Computed values

According to MACE-MPA-0 (machine-learned potential), AuPdSnBi (P3m1) has a formation energy of -0.28 eV per atom.

According to PBE, Hf2Ta3C5 (C2/m) (-3% uniaxial strain along [010], other dimensions held) has a calculated band gap of 0.00 eV.

At the PBE level, Y$_2$GeSiO$_7$ (Cm, no. 8) (-0.5% equibiaxial strain in (010)) (remark: doubtful) shows a hole mass (harmonic mean over directions) of 3.040 m_e.

At the LDA level, NbTaS$_5$ (Cm, no. 8) shows a hole mass (harmonic mean over directions) of 0.980 m_e.

At the r²SCAN level, PbSi$_7$C$_8$ (P3m1, no. 156) shows a volume of 11.2 Å³ per atom.

According to PBEsol, ordered WSe$_{0.25}$Te$_{1.75}$ (P3m1, no. 156) (remark: doubtful) has an electron effective mass of 0.46 electron masses.

According to PET-MAD-S 1.6 (machine-learned potential), ordered Na$_{0.75}$Li$_{0.25}$I (R-3m, no. 166) (remark: without LO-TO splitting) has a highest zone-center phonon of 253 cm⁻¹.

According to WC, BiGa$_3$In$_3$Li (P4mm, no. 99) has a density of states within about 0.2 eV of the Fermi level of 0.414 states/eV per atom.

According to PBEsol, TaSiC$_2$ (P6$_3$mc, no. 186) has a lattice constant a of 3.190 Å, a lattice constant c of 11.05 Å, a density of 7.949 g/cm³, a mean distance to the nearest neighbour of 1.956 Å, a shortest distance from Ta to its first shell of neighbours of 2.042 Å and a longest distance from Ta to its first shell of neighbours of 2.154 Å.

According to PBEsol, Ti$_2$PbBaO$_6$ (Amm2, no. 38) (+1.5% equibiaxial strain in (001)) has a longest distance from Ti to its first shell of neighbours of 2.172 Å and a strain normal to the (001) plane of -0.862 %.

According to r²SCAN, orthorhombic SrSnO3 (Pnma) has a volume of 13.3 Å³ per atom. In experiments on SrSnO3 (Pnma), the volume is 13.13 Å³/atom (diffraction).

At the MACE-MPA-0+D3(BJ) (machine-learned potential) level, ScLiO$_2$ (P4$_1$2$_1$2, no. 92) (remark: without LO-TO splitting) shows a highest zone-center phonon of 630 cm⁻¹.